First-principles data

Formula  Symmetry  Method  Average volume per atom [Å^3/atom]  expt.
InBAl2Sb4  Pmm2  DFT (PBEsol)  27  -
MoSi2C3  Imm2  SevenNet-l3i5 (machine-learned potential)  11  -
Nb3Ta3CN5  Pm  DFT (PBE)  12  -
ordered In0.8Ga0.2As0.4Sb0.6  Cm  PET-OMAD-S (machine-learned potential)  31  -
ordered GaP0.2As0.8  R3m  DFT (PBE)  23  -
SrH2  Fm-3m  PET-MAD-S 1.6 (machine-learned potential)  16  SrH2 (Pnma): volume = 14.93 Å³/atom (293 K, diffraction)
Nb2Mo2HfC5  Imm2  PET-MAD-S 1.6 (machine-learned potential)  11  -
HfZr2TiO8  C222  WC  13  -
Mg2AsCl  R-3m  DFT (PBE)  22  -
BiSbSeTe2  P21/m  PBE+D3(BJ)  31  -
Cs2SiCl5F  I4mm  DFT-LDA  26  -
Sn3SeTe2  P-3m1  DFT (PBEsol)  29  -
Nb4ScLaK2O12  I4/mmm  SevenNet-0 (machine-learned potential)  13  -
Rb2SiBrI5  I4mm  DFT (PBEsol)  38  -
CoFe2  Fmmm  PET-OMat-S (machine-learned potential)  11  -
ordered Hf0.5Zr0.5C  P-6m2  DFT (PBEsol)  12  -